Computed values

Compound; Symmetry; System; observed; Method; Result
ordered CuGa0.5Al0.5Se0.5S1.5; P1, triclinic; -; -; hybrid DFT (HSE06); "calculated smallest direct gap 2.380 eV; direction-averaged hole mass mh (harmonic mean) 0.549 m_0"
SrCuAgGeS3Se; P1, triclinic; at 8 GPa; -; DFT (r2SCAN); calculated smallest direct gap 0.936 eV
ordered RbIn0.5Ga0.5S2; P2/m, monoclinic; -; -; LDA (VWN); calculated smallest direct gap 1.482 eV
AgInTe2; I-42m, tetragonal; under biaxial strain of +1% in the (110) plane; unstrained AgInTe2 (I-42d): smallest direct gap = 1.12 eV (300 K, absorption); DD-r²SCANH; calculated smallest direct gap 1.925 eV
PbAg2Se2; P-3m1, trigonal; -; -; N12-SX; calculated smallest direct gap 1.043 eV
ordered Mg0.25Cd0.75O; P-43m, cubic; +1.5% [110] uniaxial strain, lateral dimensions fixed; -; HSE12; "calculated smallest direct gap 2.230 eV; strain energy Es 1.701 meV per atom; σ (uniaxial, tension positive) 2.422 GPa"
TeO2; Fdd2, orthorhombic; -; TeO2 (alpha-TeO2 (paratellurite), P41212): smallest direct gap = 3.79 eV (powder, diffuse reflectance spectroscopy); rSCAN; calculated smallest direct gap 4.365 eV
ZrSn3O8; Pmmm; -; -; revTPSS; calculated smallest direct gap 1.733 eV
Cd2HgZn3Se6; P3m1, trigonal; constrained to the Cd2HgZn3S6 lattice; -; revPBE0; calculated smallest direct gap 2.336 eV
MgAgVO4; I-4, tetragonal; -; -; DD-RSH-CAM; calculated smallest direct gap 5.773 eV
ordered In0.8Ga0.2As; I-4, tetragonal; constrained to the In4GaP5 lattice; In0.8Ga0.2As (alloy, zinc blende, F-43m): band gap = 0.52 eV (film, 300 K, photoluminescence); PBEsol0+SOC; calculated smallest direct gap 1.722 eV
Ga2AlP2As; I-4m2, tetragonal; under biaxial strain of -2.25% in the (001) plane; -; DFT (r2SCAN); calculated smallest direct gap 1.946 eV
herzenbergite (SnS); -; uniaxially strained by +2% along [001]; unstrained SnS (Pnma): smallest direct gap = 1.23 eV (20 K, photoreflectance); DFT (r2SCAN); calculated smallest direct gap 1.530 eV
Sr2BiSbO6; R-3, rhombohedral; at 2 GPa; -; MN12-L; calculated smallest direct gap 3.662 eV
Hf2PtSe3Te3; Cm, monoclinic; uniaxially strained by -2% along [010]; -; TM; calculated smallest direct gap 0.323 eV
YLuAl2O6; R-3, rhombohedral; constrained to the YScAl2O6 lattice; -; DFT-PBEsol; calculated smallest direct gap 4.598 eV